First-principles data

When Mg₂Nb₂O₇ [P2₁/c] is calculated with r2SCAN, the volume per atom is 12.7 Å3/atom.
We ran r2SCAN on Cd₃BeSe₄ [P4̄3m] and found that its volume per atom is 25.4 Å3/atom.
We ran r2SCAN on Ag₂MgGeTe₄ [I4̄2m] and found that its volume per atom is 32.0 Å3/atom.
We ran r2SCAN on Ag₈Al₇IrO₁₆ [P3̄m1] and found that its volume per atom is 11.3 Å3/atom.
When Li₄Mn₃Ti₂O₁₀ [P1̄] is calculated with r2SCAN+U, the volume per atom is 10.1 Å3/atom.
Experimentally, GaAs (F-43m) has a volume of 22.59 Å³/atom (diffraction). We ran r2SCAN on ZB gallium monoarsenide and found that its volume per atom is 22.8 Å3/atom.
When CsTlO2 [P63/mmc] is calculated with vdW-DF-cx, the volume per atom is 18.0 Å3/atom.
When ZrGe₂O₆ [P3̄1m] is calculated with r2SCAN+rVV10, the volume per atom is 10.4 Å3/atom.
We ran r2SCAN on La₂Rh₂In [P4/mbm] and found that its volume per atom is 23.4 Å3/atom.
We ran r2SCAN on NdCo₁₂B₆ [R3̄m] and found that its volume per atom is 9.9 Å3/atom.
We ran r2SCAN on weberite-type Na₂Te₂O₇ and found that its volume per atom is 12.4 Å3/atom.
When Hf₂TiN₃ [I4/mmm] is calculated with PBEsol, the volume per atom is 10.8 Å3/atom.